DFT results

compound & symmetry & case & theory & remark & calculated band gap [eV] & measured \\
\hline
3C-carborundum & F-43m & under +1.5% shear between [110] and [001] & HSE06 & - & 2.17 & unstrained SiC (cubic 3C zincblende, F-43m): band gap 2.4 eV \\
yttrium vanadate & I41/amd & at 6 GPa & GLLB-SC & - & 4.95 & YVO4 (zircon, I41/amd) at ambient pressure: band gap 3.8 eV (single crystal, optical absorption and reflectance) \\
AgPS & Pnma & at 3 GPa & HSE06 & - & 0.83 & - \\
KAgTiF6 & P312 & - & HSE06 & - & 4.89 & - \\
C5P4 & R3c & at 1.5 GPa & r2SCAN+D3(BJ) & - & 2.37 & - \\
MgPtPdSi & F-43m & - & HSEsol & - & 0.00 & - \\
HfPbGe2O8 & C2/m & - & LAK & - & 1.82 & - \\
Ba2Ca2SiGeS8 & Pm & - & PBEsol & - & 2.35 & - \\
ZnCu6Si & P-6m2 & - & TM & - & 0.00 & - \\
MoV2S6 & R-3 & uniaxially strained by +2.4% along [11-20] & LDA & - & 0.00 & - \\
Si4Se5SO2 & C2 & - & evGW@r2SCAN & - & 4.69 & - \\
CsK3Au2BiSb & Pm & - & HSE06 & - & 1.20 & - \\
Ti2Ir & I4/mcm & cell parameters taken from Zr2Ir & r2SCAN+SOC & - & 0.00 & - \\
HfAgCu4 & F-43m & - & LDA & - & 0.00 & - \\
PdZnAgCu & P4mm & - & r2SCAN+D3(BJ)-ATM+SOC & - & 0.00 & - \\
Ir2PdZn3 & Cmmm & - & r2SCAN & - & 0.00 & - \\
MgHgZn2O4 & Pmm2 & - & LDA & doubtful: the gap is so narrow that the bands may be crossed or inverted & 0.12 & - \\
Pt4SiP & R-3m & cell parameters taken from Rh4SiP & HSE06 & - & 0.00 & - \\
MgLu2SiO6 & R-3 & - & RS-DDH & - & 7.78 & - \\
BSe & R3m & on the lattice of BS & HSE06 & - & 2.27 & - \\
BaNbNO2 & P4mm & - & DD-RSH-CAM & - & 3.42 & BaNbNO2 (alloy, Pm-3m): band gap 1.8 eV (optical absorption edge) \\
ordered Ga0.2Al0.8P & I-4 & biaxially strained by +1% in the (110) plane, cell otherwise fixed & HSE06 & - & 2.26 & - \\
La2Zn3 & P-3m1 & - & mTASK & - & 0.00 & - \\
Ga5AlN6 & Cmmm & +1% biaxial strain parallel to (001) & r2SCAN & - & 1.26 & - \\
Sr2IrPtIn4 & Amm2 & - & HSE06 & - & 0.00 & - \\
yttrium(III) nitride & P63/mmc & - & PBEsol & - & 0.61 & YN (Fm-3m): band gap 1.5 eV \\
ScIn2AuO6 & P-1 & - & HSE06 & - & 3.21 & - \\
rubidium bisulfide & R3m & cell parameters taken from CsHS & HSE06 & - & 3.88 & - \\
Na2MgSnSe4 & I-4 & at 1 GPa & HSE06 & - & 2.74 & - \\
tetragonal PbTiO3 & P4mm & +2% biaxial strain in the (110) plane, other dimensions held & HSE06 & - & 3.13 & - \\
ZrCu2In & Pmmm & - & HSE06 & - & 0.00 & - \\
AcAgOSe & P4/nmm & - & CAM-B3LYP & - & 4.55 & - \\